[r2SCAN meta-GGA] NiPd₅In₂ intermetallic (space group P4/nmm): formation energy = -0.41 eV/atom
[r2SCAN meta-GGA] cobalt indium silicide Co₂In₂Si₃ (space group P6₃/mmc): formation energy = 0.27 eV/atom
[r2SCAN meta-GGA] YIr2In (space group Fm-3m): formation energy = -0.56 eV/atom
[r2SCAN+rVV10] cadmium tin arsenide CdSnAs (space group P3̄m1): formation energy = -0.07 eV/atom
[r2SCAN meta-GGA] magnesium indium zirconium nitride MgInZrN₃ (space group Pm): formation energy = -1.01 eV/atom
[r2SCAN meta-GGA] Cu₂Ge₂O₅ (space group P1̄): formation energy = -1.31 eV/atom
[r2SCAN meta-GGA] Sr₁₂Co₅FeGa₆As₆O₁₈ (space group C222): formation energy = -2.05 eV/atom
[r2SCAN+rVV10] α-SnS (space group Pnma), without spin polarization: formation energy = -0.52 eV/atom [lab value: SnS (Pnma): formation enthalpy = -110 kJ/mol (298 K, thermochemical tables)]